Calculated properties

Ga₄CdZnO₈ in #216 (-4.5% biaxial strain in the (001) plane) was studied in GLLB-SC, where its calculated minimum direct energy gap equals 3.973 eV.

Within GGA-PBEsol, Na2Zn2CSe in P4mm (+3% uniaxial strain along [110], other dimensions held) is found to have a calculated minimum direct energy gap of 0.577 eV.

Within r²SCAN, CdZnSe2 in R3m (on the lattice of CdZnS2) is found to have a calculated minimum direct energy gap of 1.598 eV. Experimentally, unstrained CdZnSe2 (alloy, F-43m) has a band gap of 2.1 eV (experimental value quoted from Adachi's 2009 compilation).

Within GGA-PBE, GaAgCs₂Cl₆ in #164 (+2.4% uniaxial strain along [0001], other dimensions held) is found to have a calculated minimum direct energy gap of 2.482 eV.

ZrSi₂O₆ in #21 (-1% uniaxial strain along [100]) was studied in HSE06@PBE, where its calculated minimum direct energy gap equals 6.943 eV.

AlGa₃N₄ in #156 (+2.4% biaxial strain in the (10-10) plane) was studied in HSE06@PBE, where its calculated minimum direct energy gap equals 3.194 eV. As measured, AlGa3N4 (alloy, P63mc) has a band gap of 3.95 eV (film, 106 nm, 300 K, spectroscopic ellipsometry).

Within HSE06@PBE, Sn₂CdMgO₆ in #146 (at 2.5 GPa) is found to have a calculated minimum direct energy gap of 3.523 eV.

Within revTPSS, AlScBi₂O₆ in #123 is found to have a calculated minimum direct energy gap of 1.056 eV.